First-principles data

Compound, Space group, Case, measured, Theory, Remark, Volume [Å³ per atom]
ordered Pt₃Si₀.₅Ge₁.₅, C2/m, uniaxially strained by -0.8% along [100], -, DFT-PBEsol, -, 15.6
ordered Pb₂CdSe₀.₅S₁.₅Te, Cm, -, -, MACE-MPA-0 (machine-learned potential), -, 28.1
Al₂In₂N₃Sb, Pmm2, -, -, PET-OMAD-S (machine-learned potential), -, 17.6
KAuSeS, Pmc21, -, -, DFT-r2SCAN, -, 26.4
BiGa₄PSb₂, Pmm2, -, -, DFT-HSE06, -, 27.2
Al₃CuNiPt, P4mm, -, -, AM05, -, 13.0
T′-CuLa₂O₄, I4/mmm, under biaxial strain of -2.25% in the (100) plane, unstrained CuLa2O4 (Cmce): volume 13.63 Å³/atom (diffraction), DFT (LDA), -, 13.5
Ta3Zr3CN2, P3m1, -, -, HSE12+SOC, -, 14.7
C₃HfNbTa, P3m1, -, -, DFT-r2SCAN, -, 11.6
IrNiPt₂Ta₂Zn₂, C222, -, -, CHGNet 0.3.0 (machine-learned potential), -, 15.1
HfSnO4, Pmmm, -, -, DFT-PBEsol, -, 12.3
InLaLi₄, Cmmm, -, -, r2SCAN+SOC, -, 22.7
hexagonal close-packed Pd, -, -, Pd (Fm-3m): volume 14.75 Å³/atom (diffraction), MS2, -, 14.7
ordered Mg₀.₅Zn₀.₅O, P4/nmm, at 4 GPa, -, DFT-r2SCAN, -, 9.3
CuW₄, I4/mmm, -, -, MACE-MPA-0 (machine-learned potential), -, 15.3
CaMgO₂, Pmmn, -, -, DFT (LDA), -, 11.1
Ge3SeTe2, P3m1, +2.4% biaxial strain in the (0001) plane, -, DFT-r2SCAN, -, 27.0
ordered Ga₀.₅Al₀.₅As₀.₇₅Sb₀.₂₅, Cmm2, uniaxially strained by +3% along [010], -, DFT-r2SCAN, -, 24.7
Nb₂Ni₃Ti, P4/mmm, -, -, PET-OMat-S (machine-learned potential), -, 14.0
Pd₂Ta₅, I4/mmm, under biaxial strain of +1.6% in the (001) plane, -, MACE-MPA-0 (machine-learned potential), -, 17.5
fluorite-type CoSi2, Fm-3m, -1% uniaxial strain along [111], unstrained CoSi2 (Fm-3m): volume 12.87 Å³/atom (diffraction), r2SCAN-L, -, 12.6
FeSi-type MnSi, -, -, volume 11.82 Å³/atom (diffraction), DFT-HSE06, doubtful, 12.6
Hf4ZrS6Se4, P3m1, -, -, r2SCAN+D3(BJ)-ATM, -, 23.8
HfO2, P42/nmc, -, HfO2 (P21/c): volume 11.53 Å³/atom (diffraction), DFT-PBEsol, -, 10.9
bct Si, I4/mmm, at 4 GPa, Si (Fd-3m) at ambient pressure: volume 20.02 Å³/atom (diffraction), SevenNet-0 (machine-learned potential), -, 20.4
ordered Ti₀.₂₅Hf₀.₂₅Zr₀.₅, P4/mmm, -, -, DFT-HSE06, -, 21.8
AuZn₂Zr₃, P4mm, -, -, DFT (LDA), -, 17.9
WC-type NTa, -, -, volume 10.78 Å³/atom (diffraction), DFT-r2SCAN, -, 10.8
ordered Ga₀.₅Al₀.₅As₀.₅Sb₀.₅, P3m1, -, -, DFT-PBEsol, -, 25.7
CaPtN, P42/mmc, -, -, r2SCAN+rVV10, -, 16.6
RuNiRh, I4mm, -, -, DFT-PBEsol, -, 12.5
Ge₄TaV, C2/m, at 20 GPa, -, HSE12s, -, 13.7